Simulation summary

We ran r2SCAN-L on the Hf-Au-Al compound HfAuAl (space group P63/mmc) and found that its electronic DOS in a window of about ±0.2 eV centered on the Fermi energy is 0.761 states/eV per atom.
We ran PET-MAD-S 1.6 (machine-learned potential) on the Mg-Zn-Sn compound Mg3Zn2Sn (space group P4/mmm) (remark: without LO-TO splitting) and found that its top zone-centre optical mode is 235 cm⁻¹.
When the V-Ir-Co compound VIrCo (space group P63/mmc) (+1.5% (0001) biaxial strain) is calculated with HSE, the theoretical Eg is 0.00 eV.
When SrMgAu2Si2 (space group P-3m1) is calculated with GGA-PBEsol, the min. optical phonon freq. at Γ (imag. as negative) is 60.13 cm⁻¹.
We ran r2SCAN+D3(BJ) on TlAlSSe (space group Pm) and found that its ΔEf is -0.56 eV per atom.
When Be2Cd3STe4 (space group Imm2) (4 GPa) is calculated with PBEsol+D3(BJ), the theoretical Eg^dir is 1.037 eV.
When AgHg2GaTe4 (silver mercury gallium telluride) (space group I-42m) (+2.4% (001) biaxial strain) is calculated with PBEsol+D3, the elastic strain energy is 4.060 meV per atom and the average in-plane stress (tensile positive) is 0.893 GPa.
When CaInICl2 (space group Cmc21) is calculated with GGA-PBEsol, the directionally averaged hole effective mass (harmonic mean) is 2.488 m_e, the isotropic shear modulus μ (Hill approximation) is 8.76 GPa, the aggregate Young's modulus Y (VRH) is 22.07 GPa, the maximum zone-centre vibrational frequency of the computational cell is 230.7 cm⁻¹, the alloy formation enthalpy from the Cmcm parent compounds CaInCl3 and CaInI3 is 1.693 meV per atom and the Poisson's ratio (Hill) is 0.261.
When the Ti-Co-Al compound Ti2CoAl (space group F-43m) is calculated with GGA-PBEsol, the electronic DOS in a window of about ±0.2 eV centered on the Fermi energy is 1.019 states/eV per atom, the mean Fermi velocity ⟨vF⟩ is 1.448 10⁵ m/s, the spin polarisation in the vicinity of the Fermi level is 98.90 % and the largest local spin magnetic moment μ_spin is 1.173 μ_B.
We ran HSE on ordered Hg0.2Zn0.8Te (space group I-4m2) (sheared by +1.2% between the [100] and [001] axes) and found that its min. optical phonon freq. at Γ (imag. as negative) is 27.81 cm⁻¹.
We ran GGA-PBEsol on MgZn5O6 (magnesium zinc oxide) (space group P31m) (remark: doubtful) and found that its static dielectric constant ε0 is 9.1.
We ran GGA-PBEsol on the Sc-Rh-Cu compound ScRhCu4 (space group F-43m) and found that its ρ(300 K) is 25.1 μΩ cm.
We ran GGA-PBEsol on MgSbSe2Br (space group C2/m) and found that its volume is 25.4 Å3/atom.
When the Y-Zn-Ru compound YZn3Ru2 (space group Cmmm) (in the unit cell of YZn3Co2) is calculated with GGA-PBEsol, the electronic DOS in a window of about ±0.2 eV centered on the Fermi energy is 0.527 states/eV per atom.
We ran HSE on ordered In0.5Ga0.5As (space group Pmc21) and found that its theoretical Eg^dir is 0.712 eV. Measurements on In0.5Ga0.5As (alloy, F-43m) find a band gap of 0.81 eV.
When CdGeTeO6 (space group P312) is calculated with r²SCAN, the electron effective mass m* is 0.29 m_e.
When PtCdAgZn (space group P4mm) is calculated with GGA-PBEsol, the ρ(300 K) is 7.1 μΩ cm.
We ran r2SCAN+D4 on Ca3AlAsO3 (space group P63/mmc) and found that its electron effective mass m* is 0.21 m_e.
We ran SevenNet-0 (machine-learned potential) on Hg4SeTe3 (space group R-3m) and found that its min. optical phonon freq. at Γ (imag. as negative) is -73.04 cm⁻¹.
We ran GGA-PBEsol on corundum-type Ga2O3 (+4.5% axial strain in the [1-100] direction) (remark: without LO-TO splitting) and found that its top zone-centre optical mode is 671 cm⁻¹. When Ga2O3 (corundum, R-3c) is measured, the highest zone-centre phonon is 686.7 cm⁻¹ (film, Raman scattering).
When 2H-YCuO2 (space group P63/mmc) (+1.6% biaxial strain in the (10-10) plane) is calculated with vdW-DF3-opt1, the theoretical Eg^dir is 2.639 eV.
We ran r2SCAN+rVV10 on HfTe2 (hafnium telluride) (space group P63mc) (in the unit cell of TiTe2) and found that its average nearest-neighbor distance ⟨dNN⟩ is 2.838 Å and its mean distance between the hafnium site and the 6 closest atoms is 2.839 Å.
We ran r²SCAN on TaNb2Mo (space group Immm) (on the lattice of HfNb2Mo) and found that its average nearest-neighbor distance ⟨dNN⟩ is 2.803 Å and its mean distance between the tantalum site and the 14 closest atoms is 3.066 Å.
When AgCd2GaSe4 (silver cadmium gallium selenide) (space group I-42m) (in the unit cell of AgCd2InSe4) is calculated with r²SCAN, the theoretical Eg is 0.76 eV. In experiments on unstrained AgCd2GaSe4 (phase not stated), the band gap is 1.74 eV (77 K, approximate value).
When Rb2K3AgO2Te (space group Pmm2) (+2% (100) biaxial strain) is calculated with MACE-MPA-0 (machine-learned potential), the elastic strain energy is 3.806 meV per atom and the average in-plane stress (tensile positive) is 0.891 GPa.
When In5GaP4Bi2 (space group P3m1) is calculated with GGA-PBEsol, the ΔEf is -0.04 eV per atom.
We ran HSE06+BSE on Sr5MgO6 (strontium magnesium oxide) (space group C2/m) (+3% (100) biaxial strain) and found that its index of refraction at 589 nm (excitons included) is 2.022.
We ran HSE on ordered Mg0.5Zn0.5Se (space group Pna21) and found that its electron effective mass m* is 0.17 m_e.
When Mg4SnSb (space group P4/mmm) is calculated with revTPSS, the theoretical Eg is 0.00 eV.
When TiTaPd2Si2 (titanium tantalum palladium silicide) (space group Amm2) is calculated with TM (remark: doubtful: it relaxed to a cell whose proportions differ from the given one's by over 8%), the electronic DOS in a window of about ±0.2 eV centered on the Fermi energy is 0.696 states/eV per atom.
We ran GFN1-xTB (tight binding) on AlB4N5 (space group I-4) and found that its volume is 6.9 Å3/atom.
When the Ti-Hg compound TiHg (space group Pmma) is calculated with GGA-PBEsol, the min. optical phonon freq. at Γ (imag. as negative) is 65.05 cm⁻¹.